Calculated properties

magnesium cadmium mercury telluride MgCd2HgTe4 in P-42m, under an applied pressure of 1 GPa by DFT-LDA → volume 32.8 Å³ per atom
PbMg2SiPAs3 in P1 by r2SCAN meta-GGA → volume 25.5 Å³ per atom
chalcopyrite zinc tin nitride, under an applied pressure of 2.5 GPa by BLYP+U → volume 14.0 Å³ per atom
HBr phase III in Cmc21, at 1.5 GPa by vdW-DF-cx → volume 18.5 Å³ per atom [expt.: HBr (Cmc21) at ambient pressure: volume = 23.36 Å³/atom (diffraction)]
Al5In2N4As3 in Cm by DFT (PBEsol) → volume 16.0 Å³ per atom
cesium strontium fluoride Cs2SrF4 in I4/mmm, under biaxial strain of +1% in the (001) plane by r2SCAN meta-GGA → volume 24.3 Å³ per atom
Ga3BNAs3 in Amm2 by r2SCAN meta-GGA → volume 17.3 Å³ per atom
KRhTeSe in R3m by HSE06 hybrid DFT → volume 25.4 Å³ per atom
CuInAsO4 in I-4 by r2SCAN meta-GGA → volume 14.1 Å³ per atom
francium barium strontium fluoride Fr2BaSrF6 in Fm-3m, under biaxial strain of +2% in the (111) plane by r2SCAN+D3(BJ) → volume 24.0 Å³ per atom
magnesium zinc oxide MgZnO2 in P-6m2, +1.6% uniaxial strain parallel to [1-100] by rigid-ion Morse (force field) → volume 11.0 Å³ per atom
La-Pd-Ga-Al compound LaPdGa2Al4 in P4/mmm by mBEEF → volume 18.8 Å³ per atom
barium lutetium oxide Ba3Lu2O7 in I4/mmm, under an applied pressure of 3 GPa by DFT (PBEsol) → volume 15.9 Å³ per atom
NbPtCu in P-6m2 by SCAN+rVV10 → volume 14.4 Å³ per atom
Co4Y4SiGe3 in I4mm by r2SCAN meta-GGA → volume 17.9 Å³ per atom
Ga5PAs3Sb in R3m, +1.5% uniaxial strain parallel to [11-20] by r2SCAN meta-GGA → volume 23.6 Å³ per atom
niobium boride Nb3B4 in Immm by r2SCAN meta-GGA → volume 10.5 Å³ per atom [expt.: volume = 10.97 Å³/atom (diffraction)]
Ti-W compound Ti2W in I4/mmm by r2SCAN+SOC → volume 16.5 Å³ per atom
TaNbPt2Pd8 in C2/m by r2SCAN meta-GGA → volume 15.3 Å³ per atom
Cu-Zn compound Cu3Zn in Pmm2 by r2SCAN meta-GGA → volume 11.9 Å³ per atom
potassium strontium rhodium hydride KSrRhH6 in F-43m by PET-OMAD-S (machine-learned potential) → volume 12.5 Å³ per atom
Al2InPAs2 in Immm by DFT (PBEsol) → volume 18.8 Å³ per atom
yttrium scandium phosphide YScP2 in P4/mmm by DFT-LDA → volume 19.7 Å³ per atom
InSbS3 in Cmc21 by rVV10 → volume 24.8 Å³ per atom
cesium thallium vanadium selenide Cs2TlVSe4 in I-42m by r2SCAN meta-GGA → volume 36.0 Å³ per atom
calcium silver germanide CaAg2Ge in R-3m by HSE06 hybrid DFT → volume 22.2 Å³ per atom
BaPt5 in P6/mmm by HSE12s → volume 19.1 Å³ per atom
InGaN2 in Pmc21 by r2SCAN meta-GGA → volume 13.3 Å³ per atom
tantalum nickel silicide TaNiSi in P-62m by mBEEF → volume 13.0 Å³ per atom
tin zirconium selenide Sn2ZrSe6 in R-3, under biaxial strain of -2.4% in the (0001) plane by HSE06+D3(BJ) → volume 24.0 Å³ per atom
strontium gold oxide SrAu2O2 in I41/amd by LDA+U → volume 16.4 Å³ per atom
K2Te in Fm-3m, +1.5% uniaxial strain along [001] by PET-MAD-S 1.6 (machine-learned potential) → volume 45.5 Å³ per atom [expt.: unstrained K2Te (Fm-3m): volume = 46.50 Å³/atom (diffraction)]